Crystal & Symmetry & Theory & evGW0 direct band gap [eV] & experimental value \\
\hline
scheelite-type CaMoO4 & - & evGW0 from r2SCAN & 6.29 & band gap 3.87 eV (powder, optical band gap) \\
trigonal AlAsO4 & P3121, no. 152 & evGW0 from r2SCAN & 8.52 & - \\
monoclinic ZnWO4 & - & evGW0 from r2SCAN & 4.89 & - \\
trigonal AlSiCN & P3m1, no. 156 & evGW0 from r2SCAN & 6.00 & - \\
CdSnP2 chalcopyrite & - & evGW0 from r2SCAN & 1.18 & band gap 1.14 eV \\
tetragonal InPS4 & I-4, no. 82 & evGW0 from r2SCAN & 4.27 & band gap 3.44 eV \\
orthorhombic ZrSnS3 & Pnma, no. 62 & evGW0 from r2SCAN & 1.93 & band gap 1.21 eV (powder, optical measurement) \\
monoclinic Na7Al2Sb5 & P21/m, no. 11 & evGW0 from r2SCAN & 1.31 & - \\
orthorhombic Ba2In2O5 & - & evGW0 from r2SCAN & 2.74 & optical gap 2.94 eV (at an unstated temperature, by diffuse reflectance spectroscopy, on a polycrystal) \\
SrZrO3 & Pnma & evGW0 from r2SCAN & 6.23 & - \\
scheelite-type AgReO4 & - & evGW0 from r2SCAN & 4.78 & - \\
orthorhombic Ag2SiO3 & P212121, no. 19 & evGW0 from r2SCAN & 2.63 & - \\
rhombohedral AlGeSe & R-3m, no. 166 & evGW0 from r2SCAN & 1.76 & - \\
monoclinic BaBi2O4 & C2/m, no. 12 & evGW0 from r2SCAN & 4.92 & - \\
monoclinic Ag2ZnSiS4 & Pc, no. 7 & evGW0 from r2SCAN & 3.40 & band gap 3.28 eV (monoclinic, direct) \\
BiAlS3 & Ama2 & evGW0 from r2SCAN & 3.45 & - \\
orthorhombic SrAg2SnS4 & I222, no. 23 & evGW0 from r2SCAN & 2.21 & - \\
cubic ordered Mg0.25Zn0.75S & P-43m, no. 215 & evGW0 from r2SCAN & 4.24 & Mg0.25Zn0.75S (alloy, P63mc): band gap 3.95 eV (film, 300 K, optical transmission) \\
realgar (As4S4) & - & evGW0 from r2SCAN & 3.05 & - \\
orthorhombic In2AlN3 & Cmc21, no. 36 & evGW0 from r2SCAN & 2.34 & - \\
Li3SbS4 & Pmn21 & evGW0 from r2SCAN & 4.54 & - \\
BaTi5O11 & P21/c & evGW0 from r2SCAN & 4.84 & - \\
orthorhombic PtSiSb & Pbca, no. 61 & evGW0 from r2SCAN & 0.55 & - \\
In2SiS3 & P-1 & evGW0 from r2SCAN & 2.61 & - \\
calcite-type GaBO3 & R-3c, no. 167 & evGW0 from r2SCAN & 7.58 & - \\
orthorhombic (NO2)NbF6 & Cmmm, no. 65 & evGW0 from r2SCAN & 9.58 & - \\
chalcopyrite LiInS2 & - & evGW0 from r2SCAN & 4.05 & LiInS2 (Pna21): band gap 3.59 eV (298 K) \\
AgP2 & P21/c & evGW0 from r2SCAN & 1.32 & - \\
Ba5Sb2O2 & C2/m & evGW0 from r2SCAN & 2.05 & - \\
InGa2N3 & Cmc21 & evGW0 from r2SCAN & 2.39 & - \\
InIBr & C2 & evGW0 from r2SCAN & 4.39 & - \\
orthorhombic CdBeS2 & Pna21, no. 33 & evGW0 from r2SCAN & 4.19 & - \\